Computed values

PET-MAD-S 1.6+D3(BJ) (machine-learned potential) run on MgSnO2 [Pm, no. 6], at 7.5 GPa finished: V/N = 13.8 A^3/atom
PET-MAD-S 1.6 (machine-learned potential) run on ScInN2 [P4/mmm, no. 123], +1% uniaxial strain along [110] finished: V/N = 12.0 A^3/atom
PET-OMAD-S (machine-learned potential) run on SnSiO4 [Pmmm, no. 47] finished: V/N = 10.1 A^3/atom
r2SCAN+D3(BJ) run on BaPO2I [Cmcm, no. 63] finished: V/N = 22.6 A^3/atom
PBE run on rutile ZnF2 [P42/mnm] (remark: doubtful) finished: V/N = 12.2 A^3/atom [observed: volume 11.55 Å³/atom (diffraction)]
PBE run on L21 LaAg2In, +2.25% biaxial strain in the (110) plane finished: V/N = 24.3 A^3/atom [observed: unstrained LaAg2In (Fm-3m): volume 22.90 Å³/atom (diffraction)]
PBE run on InAl2 [P-3m1, no. 164] finished: V/N = 20.4 A^3/atom
MACE-MPA-0 (machine-learned potential) run on Mg3Be3Zn2S8 [C2/m, no. 12], at 4 GPa finished: V/N = 16.2 A^3/atom
MACE-MPA-0 (machine-learned potential) run on GeScInSe4 [I-4m2, no. 119], -2% uniaxial strain along [001] finished: V/N = 24.4 A^3/atom
MS2 run on InGaAs2 [P3m1, no. 156] finished: V/N = 25.6 A^3/atom
PET-OMAD-S (machine-learned potential) run on Si7C [Cm] finished: V/N = 17.2 A^3/atom
LDA run on MgZnO2 [R-3m] finished: V/N = 9.2 A^3/atom